Calculated properties

Calculations on TaW (100) in Cmmm (slab thickness = 8.0 Å) with PBEsol yield a DOS within ~0.2 eV of E_F of 0.989 states/eV per atom.

With LDA, we obtain for TaVH (010) in Fdd2 (slab thickness = 6.8 Å) a work function Φ of 4.42 eV.

Calculations on LiCaN (010) in Pnma (slab thickness = 7.3 Å) with r2SCAN yield a conduction band minimum below the vacuum level of 2.07 eV.

Calculations on Te_Sb in In₄P₂AsSb in P4̄2m (substitution level 1/4) with r2SCAN yield a length of lattice vector a of 6.131 Å, a unit-cell edge length c of 6.149 Å, an average distance from the impurity site to the 4 nearest atoms of 2.894 Å and a relative variation of the volume per atom of 0.882 %.

Calculations on AgCuSn in I4/mmm with PET-OMat-S (machine-learned potential) yield an E_f of 0.03 eV atom⁻¹.

Calculations on neutral Vac_Mg (site 6 of 7) in CaMg₁₄Mn in Amm2 (supercell size: 32 atoms) with r2SCAN yield a DOS within ~0.4 eV of E_F of 0.433 states/eV per atom, a spin polarisation of the electronic states near the Fermi level of -10.85 %, a total spin moment per cell of 7.826 Bohr magnetons and a largest single-site spin moment (m_max) of 4.117 Bohr magnetons.

With LDA, we obtain for a 2D form of silicon phosphide an ionization energy of 5.92 eV.

With r2SCAN, we obtain for neutral Vac_Ga in zinc blende gallium phosphide in F4̄3m (supercell size: 32 atoms) a mean outward NN displacement Δr around the defect of -0.069 Å and a largest displacement magnitude among host-lattice atoms of 0.069 Å.

Calculations on neutral Vac_Nb in ZrNbN₂ in P6̄m2 (supercell size: 36 atoms) with PBE yield a mean outward NN displacement Δr around the defect of 0.119 Å and a largest displacement magnitude among host-lattice atoms of 0.138 Å.

With r2SCAN, we obtain for GeC₅Si₂ (010) in Cm (slab thickness = 4.5 Å) a surface energy per unit area of 2.53 J m⁻².

Calculations on LuCoMnSi₂ in I4̄m2 with PBE (remark: without LO-TO splitting) yield a highest-frequency Γ mode without LO–TO splitting of 394 cm-1.

Calculations on KHg₂ (110) in Imma (slab thickness = 10.8 Å) with LDA yield a work function Φ of 3.07 eV.

With PBE0@PBE, we obtain for AlInPAs in Cm a calculated band gap of 2.37 eV.

With SevenNet-l3i5 (machine-learned potential), we obtain for wüstite (iron(II) oxide) a volume per atom of 10.2 Å³/atom. Measurements on it find a volume of 10.12 Å³/atom (298 K, diffraction).

Calculations on SrCu₂O₃ in Cmmm with SevenNet-0 (machine-learned potential) yield an E_f of -1.36 eV atom⁻¹.

With PBE, we obtain for MgZnO₂ (112̄0) in P3m1 (slab thickness = 9.9 Å) a surface energy per unit area of 1.11 J m⁻².

With PBEsol, we obtain for the (010) surface of TaWSi4 in Cmmm (8.0 Å film) a work function Φ of 4.31 eV.

With PBEsol, we obtain for B substituting for Be (site 1 of 2) in Be3ZnO4 in I-42m (under +0.5% of biaxial strain in the (001) plane, 1 in 15) a length of lattice vector a of 4.046 Å, a unit-cell edge length c of 7.803 Å, an average distance from the impurity site to the 4 nearest atoms of 1.509 Å and a relative variation of the volume per atom of -0.071 %.

Calculations on the (11-20) surface of w-BN in P63mc (7.7 Å film) with non-SCC DFTB+LJ (tight binding) yield a calculated band gap of 4.62 eV. In the lab, bulk BN (phase not stated) shows a band gap of 6.4 eV (300 K, indirect).

Calculations on the (001) surface of orthorhombic NiGe in Pnma (11.7 Å film) with PBEsol yield a work function Φ of 4.48 eV.

Calculations on neutral Vac_Mo in manganese molybdate in P2/c (supercell size: 24 atoms) with r2SCAN+rVV10 (remark: not the ground state) yield a total spin moment per cell of 14 Bohr magnetons and a largest single-site spin moment (m_max) of 2.856 Bohr magnetons.

With LAK, we obtain for Hg_Al (site 3 of 3) in GaAl₃O₆ in R3 (substitution level 1/12) a total spin moment per cell of 1 Bohr magnetons and a largest single-site spin moment (m_max) of 0.167 Bohr magnetons.

With HSEsol, we obtain for cubic calcium titanate in Pm3̄m a calculated band gap of 3.36 eV. Measurements on CaTiO3 (Pnma) find a band gap of 3.2 eV (powder, 295 K, UV-vis absorption).

Calculations on Nb2W2S5Te3 in Cm with r2SCAN+D3(BJ) (remark: doubtful) yield a DOS within ~0.4 eV of E_F of 0.448 states/eV per atom.

With PET-MAD-S 1.6 (machine-learned potential), we obtain for CsTlTiF₆ in P3m1 a G_VRH of 12.52 GPa, a polycrystalline Young's modulus (Hill) of 32.60 GPa, a largest normal-mode wavenumber at the simulation cell's Brillouin-zone center of 574.1 cm-1, a ν_VRH of 0.301, a longitudinal sound velocity v_l (polycrystalline) of 2.868 km/s and a transverse elastic wave velocity in the polycrystal of 1.529 km/s.

Calculations on a 2D form of Cu₂SO with PBEsol (remark: doubtful: the average over energy may be far from the value at the Fermi level itself, and can even change the other way) yield a DOS within ~0.4 eV of E_F of 0.446 states/eV per atom.

With r2SCAN, we obtain for Hg_Ga (site 6 of 6) in Ga₃PSb₂ in P3m1 (16.7% Hg doping) a calculated energy gap between occupied and unoccupied states of 0.000 eV.

Calculations on AuCuSn₂ (010) in Imm2 (slab thickness = 10.5 Å) with PBEsol yield a surface energy per unit area of 1.18 J m⁻².

Calculations on MgCdTe₂ (112̄0) in P3m1 (slab thickness = 6.9 Å) with PBE0@PBE yield a calculated band gap of 3.64 eV.

Calculations on PtPdGeSi (001) in P2₁/m (slab thickness = 18.2 Å) with RPBE yield a DOS within ~0.2 eV of E_F of 0.285 states/eV per atom.

With LDA (VWN), we obtain for L12 Fe3Pt in Pm-3m a net magnetic moment μ of 2.06 μB/atom. When Fe3Pt (Pm-3m) is measured, the saturation moment per atom is 2.15 μB.

With PBE, we obtain for ScZnInO4 in R3m a Θ_D (elastic) of 446.0 K.